DFT results

With r²SCAN, we obtain for Fe5Pb [P-3m1] (non-spin-polarized) a volume per atom of 12.7 Å^3/atom.
Calculations on MnNi6Ga [P-6m2] with GGA-PBEsol yield a volume per atom of 10.9 Å^3/atom.
With GGA-PBEsol, we obtain for Ta5WCr4 [P4/mmm] (at 3 GPa) a volume per atom of 14.6 Å^3/atom.
With DFT-LDA, we obtain for BaMg2Au2 [I4/mmm] (uniaxial strain ∥ [001]: +0.75%) a volume per atom of 23.7 Å^3/atom.
With MACE-MPA-0 (machine-learned potential), we obtain for Al4PAsSb2 [Cm] a volume per atom of 25.5 Å^3/atom.
With GGA-PBEsol, we obtain for marcasite FeS2 [Pnnm] a volume per atom of 13.0 Å^3/atom. In experiments on it, the volume is 13.61 Å³/atom (diffraction).
With MACE-MPA-0 (machine-learned potential), we obtain for UBi2 [P4/nmm] (remark: not the ground state) a volume per atom of 30.0 Å^3/atom. In experiments on it, the volume is 29.33 Å³/atom (diffraction).
With r²SCAN, we obtain for MgHg3Se2Te2 [Cmm2] a volume per atom of 31.8 Å^3/atom.
Calculations on Ti3TaSe8 [P-3m1] with rev-vdW-DF2 yield a volume per atom of 21.7 Å^3/atom.
Calculations on Ni5GaP [P4/mmm] with r²SCAN yield a volume per atom of 11.3 Å^3/atom.
Calculations on Ga2Al2N3P [R3m] with GGA-PBEsol yield a volume per atom of 12.8 Å^3/atom.
Calculations on NaCaLuH6 [P-6] (biaxially strained by -0.8% in the (11-20) plane) with r²SCAN yield a volume per atom of 10.6 Å^3/atom.